HISS gives the hexagonal CaMg3 (10-11) surface (P6_3/mmc, No. 194) (thickness t = 15.7 Å) a calculated energy band gap of 0.0 eV.
hybrid DFT (HSE06) gives the trigonal Sc2Ni6Si (0001) surface (P-3m1, No. 164) (thickness t = 15.9 Å) a calculated energy band gap of 0.0 eV.
DFT (PBEsol) predicts that tetragonal MoPtNi2 (I4/mmm, No. 139) has a calculated energy band gap of 0.0 eV.
DFT (r2SCAN) predicts that Ti4C3Bi (R-3m) has a calculated energy band gap of 0.0 eV.
LAK gives monoclinic AlB3PAs3 (Pm, No. 6) a calculated energy band gap of 0.3 eV.
HISS predicts that the (10-10) surface of CrPdP (P-62m) (10.9 Å film) has a calculated energy band gap of 0.0 eV.
r2SCAN+SOC predicts that the trigonal TaNb2VC2 (11-20) surface (P3m1, No. 156) (thickness t = 9.2 Å) has a calculated energy band gap of 0.0 eV.
TASK predicts that Na2Li2ZrS3O (Cm) has a calculated energy band gap of 2.8 eV.
HSE12s gives monoclinic V2AgGa (P2_1/m, No. 11) a calculated energy band gap of 0.0 eV.
hybrid DFT (HSE06) predicts that the monoclinic Mn2Fe3Ni2 (100) surface (C2/m, No. 12) (thickness t = 4.9 Å) (remark: not the ground state) has a calculated energy band gap of 0.0 eV.
DFT-LDA gives the monoclinic Ag8Zn2Ga (110) surface (C2/m, No. 12) (thickness t = 7.8 Å) a calculated energy band gap of 0.0 eV.
vdW-DF-cx gives the monoclinic Sc6Sb3AsSe2 (010) surface (C2/m, No. 12) (thickness t = 17.7 Å) a calculated energy band gap of 0.0 eV.
hybrid DFT (HSE06) predicts that YAl3O6 (C2/c) has a calculated energy band gap of 6.3 eV.
hybrid DFT (HSE06) gives the monoclinic InGaAlP3 (010) surface (Cc, No. 9) (thickness t = 11.9 Å) a calculated energy band gap of 2.0 eV.
hybrid DFT (HSE06) predicts that rhombohedral BaZn2Al (R-3m, No. 166) has a calculated energy band gap of 0.0 eV.
hybrid DFT (HSE06) predicts that the monoclinic Ba2HgPSb (010) surface (P2_1/m, No. 11) (thickness t = 11.7 Å) has a calculated energy band gap of 1.1 eV.
DFT-LDA predicts that the tetragonal Pt4PdZn5 (110) surface (P4/mmm, No. 123) (thickness t = 4.0 Å) has a calculated energy band gap of 0.0 eV.
In experiments on ZnCN2 (I-42d), the band gap is 4.32 eV (indirect gap). hybrid DFT (HSE06) gives rhombohedral ZnCN2 (R-3m, No. 166) a calculated energy band gap of 3.5 eV.
HSE06+D3(BJ) predicts that orthorhombic VSe5 (Cmcm, No. 63) has a calculated energy band gap of 0.0 eV.
DFT (PBEsol) predicts that the tetragonal V2Sn (110) surface (I4/mmm, No. 139) (thickness t = 9.1 Å) has a calculated energy band gap of 0.0 eV.
DFT (PBEsol) predicts that the cubic Fr2NaInF6 (110) surface (Fm-3m, No. 225) (thickness t = 9.5 Å) has a calculated energy band gap of 4.9 eV.
DFT (r2SCAN) gives tetragonal Tl2CdTiO4 (I-4, No. 82) a calculated energy band gap of 2.5 eV.
hybrid DFT (HSE06) gives tetragonal HfZrN2O (I4mm, No. 107) a calculated energy band gap of 2.9 eV.
hybrid DFT (HSE06) gives the orthorhombic InGa2P2Sb (010) surface (Imm2, No. 44) (thickness t = 10.3 Å) a calculated energy band gap of 0.7 eV.
MS2 predicts that Cd4HgS5 (Imm2) has a calculated energy band gap of 1.0 eV.
HSEsol predicts that orthorhombic Ca3SiS (Imma, No. 74) has a calculated energy band gap of 1.0 eV.
Measurements on LaOBr (P4/nmm) find an optical gap of 5.35 eV (powder, diffuse reflectance edge). BLYP gives tetragonal LaOBr (P4/nmm, No. 129) a calculated energy band gap of 3.8 eV.
hybrid DFT (HSE06) predicts that the tetragonal BaPt4In6 (001) surface (I-42m, No. 121) (thickness t = 14.9 Å) has a calculated energy band gap of 0.0 eV.
DFT (PBEsol) gives the orthorhombic BeCdSe2 (100) surface (Pmn2_1, No. 31) (thickness t = 5.8 Å) a calculated energy band gap of 2.1 eV.
HISS+SOC predicts that the trigonal Cs2Y2S3Te (11-20) surface (P3m1, No. 156) (thickness t = 10.3 Å) has a calculated energy band gap of 2.6 eV.
HSE12s+SOC gives the cubic Li2MgIn (110) surface (Fm-3m, No. 225) (thickness t = 11.7 Å) a calculated energy band gap of 0.0 eV.
hybrid DFT (HSE06) gives the hexagonal TaCu2 (11-20) surface (P6/mmm, No. 191) (thickness t = 10.5 Å) a calculated energy band gap of 0.0 eV.